Computed values

## Co6NiRh4Ru in P-1, no. 2
r²SCAN results
net magnetic moment μ: 1.3 Bohr magnetons per atom

## CFe2Ge2HfY in Cm, no. 8
r²SCAN results
density of states within about 0.2 eV of the Fermi energy: 0.456 states/eV per atom

## uranium trisilicide in Pm-3m, no. 221
PBEsol+SOC results
computed E_g: 0.0 eV
experiment: band gap = 0 eV (a metal, no gap)

## Cs3Cu2I in P4/mmm, no. 123, constrained to the Cs3Au2I lattice
LDA results
remark: doubtful: this method may have relaxed the cell to another structure than the given one
c44: 5.29 GPa

## antimony(III) oxychloride in P4/nmm, no. 129, constrained to the SbOBr lattice
r2SCAN+D4 results
lowest photon energy hν with α ≥ 10 μm⁻¹: 3.776 eV
R at 589 nm: 18.63 %
refractive index at 589 nm: 2.519
extinction coefficient k at 589 nm: 0.000
refractive index at 193 nm: 1.803
extinction coefficient k at 193 nm: 2.172

## Al4AsGaP4 in I-4, no. 82
r²SCAN results
unit-cell edge length a: 8.710 Å
c-axis length: 5.508 Å
calculated density: 2.992 g cm⁻³
average nearest-neighbor distance ⟨d_NN⟩: 2.376 Å

## Mg2P3Sb in Cmc2_1, no. 36
HSE06 results
computed E_g: 1.6 eV

## NiPdSi2 in Pmc2_1, no. 26
r²SCAN results
formation energy per atom: -0.5 eV atom⁻¹